First-principles data

Task: estimate the PBEsol result for Bi3AsSe2S (space group Cm) (at 8 GPa).
Answer: lattice constant a 6.964 Å, lattice constant b 8.582 Å, lattice constant c 5.655 Å, density 9.588 g/cm³, mean distance to the nearest neighbour 2.716 Å and mean distance from the Bi site to its first shell of neighbours 3.287 Å

Measurements on CoGe (C2/m) find a = 11.65, b = 3.807, c = 4.945 Å (on the paper's own axes). Measurements on unstrained CoGe (Ni3Sn4 type, C2/m) find a density of 8.24 g/cm³ (pycnometric).
Q: What does PBEsol give for monoclinic CoGe ((001) biaxial strain, ε = +2.4%)?
A: The lattice constant a is 11.81 Å, the lattice constant b is 3.801 Å, the lattice constant c is 4.799 Å, the density is 8.241 g/cm³, the mean distance to the nearest neighbour is 2.388 Å and the shortest distance from Ge to its first shell of neighbours is 2.384 Å.

Q: What does r2SCAN+rVV10 give for Si7C9 (space group #25) (pressure: 0.5 GPa)?
A: The lattice constant a is 6.126 Å, the lattice constant b is 6.409 Å, the lattice constant c is 5.334 Å, the density is 2.416 g/cm³, the mean distance to the nearest neighbour is 1.684 Å and the shortest distance from C to its first shell of neighbours is 1.506 Å.

Q: What does PBE give for PdNi (space group #166) (ε_[11-20] = -0.5%, uniaxial)?
A: The lattice constant a is 2.698 Å, the lattice constant c is 12.72 Å, the density is 10.30 g/cm³, the mean distance to the nearest neighbour is 2.629 Å, the shortest distance from Pd to its first shell of neighbours is 2.629 Å and the longest distance from Pd to its first shell of neighbours is 2.698 Å.

Q: What does PBEsol give for PdNiSi2 (space group #11) ((001) biaxial strain, ε = -0.75%)?
A: The lattice constant a is 7.838 Å, the lattice constant b is 3.376 Å, the lattice constant c is 7.974 Å, the density is 6.993 g/cm³, the mean distance to the nearest neighbour is 2.322 Å and the shortest distance from Si to its first shell of neighbours is 2.283 Å.

Q: What does PBE give for Cd2HgSSe2 (space group #119)?
A: The lattice constant a is 4.337 Å, the lattice constant c is 18.34 Å, the density is 5.925 g/cm³ and the mean distance to the nearest neighbour is 2.636 Å.

Q: What does PBE give for Fe2TlSb2 (space group #108)?
A: The lattice constant a is 7.040 Å and the lattice constant c is 8.542 Å.

Q: What does PBE give for Ga4PAs3 (space group #156) (pressure: 3 GPa)?
A: The lattice constant a is 3.951 Å, the lattice constant c is 13.03 Å, the density is 5.039 g/cm³, the mean distance to the nearest neighbour is 2.413 Å, the shortest distance from Ga to its first shell of neighbours is 2.367 Å and the longest distance from Ga to its first shell of neighbours is 2.461 Å.

Q: What does r²SCAN give for Zn3PAs (space group #67) (pressure: 16 GPa)?
A: The lattice constant a is 7.578 Å, the lattice constant b is 7.888 Å, the lattice constant c is 5.469 Å, the density is 6.137 g/cm³, the mean distance to the nearest neighbour is 2.341 Å and the shortest distance from P to its first shell of neighbours is 2.316 Å.

Q: What does PBE give for Tm6Co2In (space group #71)?
A: The lattice constant a is 9.299 Å, the lattice constant b is 9.453 Å and the lattice constant c is 9.859 Å.

Task: estimate the PBE result for Mg2Zn3O5 (space group #160) ((0001) biaxial strain, ε = -0.8%).
Answer: lattice constant a 3.243 Å, lattice constant c 40.16 Å, density 4.424 g/cm³, mean distance to the nearest neighbour 1.990 Å, shortest distance from Mg to its first shell of neighbours 1.977 Å and longest distance from Mg to its first shell of neighbours 1.994 Å

Q: What does PBE+U give for Sr2Cu2CoO5 (space group #5)?
A: The lattice constant a is 19.10 Å, the lattice constant b is 3.473 Å, the lattice constant c is 3.976 Å and the β of the conventional cell is 101.6 °.